Computed values

CsCl-type rhodium aluminide by PBE → bulk modulus 194 GPa
GaAl3O6 (R3, no. 146), applied [11-20]–[0001] shear of +5.4% by PBE0@PBE → calculated smallest direct gap 7.379 eV; vs lab value: GaAl3O6 (alloy, R-3c): band gap = 7.88 eV (film, XPS energy-loss onset)
PtTa2P3F3 (Cm, no. 8) by PBE+D3(BJ) → mean distance from the Pt site to its 2 nearest neighbours 2.388 Å
K2AgInBr6 (Fm-3m, no. 225) by PET-OMAD-S (machine-learned potential) → longitudinal speed of sound in a polycrystal 3.157 km/s, transverse speed of sound in a polycrystal 1.528 km/s, elastic Debye temperature 161.6 K
BaSrMgO3 (Imm2, no. 44) by PBEsol → volume 16.3 Å³ per atom
TaVO5 (I4mm, no. 107) by PET-MAD-S 1.6 (machine-learned potential) → volume 16.9 Å³ per atom; vs lab value: TaVO5 (Pnma): volume = 16.19 Å³/atom (diffraction)
Fe2PtNi5 (Pmmm) by PET-OMat-S (machine-learned potential) (remark: without LO-TO splitting) → highest zone-center phonon 261 cm⁻¹
Ga2B2AsSb3 (Pm, no. 6) by PBEsol → density of states within about 0.2 eV of the Fermi level 0.145 states/eV per atom
hexagonal boron nitride, under 3 GPa pressure by PBE0 → calculated smallest direct gap 5.246 eV; vs lab value: BN (hexagonal (layered), P63/mmc): smallest direct gap = 6.42 eV (film, 300 K, photocurrent excitation spectroscopy)
KF (Fm-3m), at 7.5 GPa by PBE → electron effective mass 0.53 electron masses
GaAlAs2 (P3m1, no. 156) by PBE+D3 → lowest optical phonon at the zone centre (negative if imaginary) 60.65 cm⁻¹
L12 PtNi3, lattice parameters set to PtCu3 values by PW91 → density of states within about 0.2 eV of the Fermi level 1.684 states/eV per atom, mean Fermi velocity 2.448 10⁵ m/s, spin polarisation near the Fermi level -72.29 %, largest spin moment on one atom 0.775 μB
HfSiC2 (P63mc, no. 186), (0001) in-plane biaxial strain of -2.25% by PBEsol → energy relative to the unstrained cell 12.20 meV/atom, mean in-plane stress, positive in tension -6.843 GPa
GeBiSb3Te7 (P3m1) by PBE → hole mass (harmonic mean over directions) 0.086 m_e
Nb8C5N (Cmmm, no. 65) by LDA → calculated band gap 0.00 eV
ScSnSe2I (I-4m2, no. 119) by AM05 → electron effective mass 0.19 electron masses
Al4P3As (Pm) by HSE06@PBE → calculated smallest direct gap 2.142 eV
MgTiCo6C2 (P4/mmm, no. 123), uniaxial strain ε = -2% along [100] by r²SCAN → volume 10.3 Å³ per atom
KCuH3 (Pm-3m, no. 221) by PET-OMat-S (machine-learned potential) → formation energy 0.03 eV per atom
FePtNi6 (P4/mmm, no. 123), applied [100]–[001] shear of +3.38% by r²SCAN → magnetic moment 0.96 μB per atom
BaNi2P2 (I4/mmm) by LDA → density of states within about 0.2 eV of the Fermi level 0.737 states/eV per atom
Gd7Ni5In6Ge3 (P-6, no. 174) by PBE+U → formation energy -0.60 eV per atom
TaIr2Ag (Fm-3m, no. 225) by RPBE → volume 16.2 Å³ per atom
alane (AlH3) (Pnnm, no. 58), (010) in-plane biaxial strain of -4.5% by PBEsol → volume 8.9 Å³ per atom; vs lab value: unstrained AlH3 (Pnnm): volume = 9.52 Å³/atom (293 K, diffraction)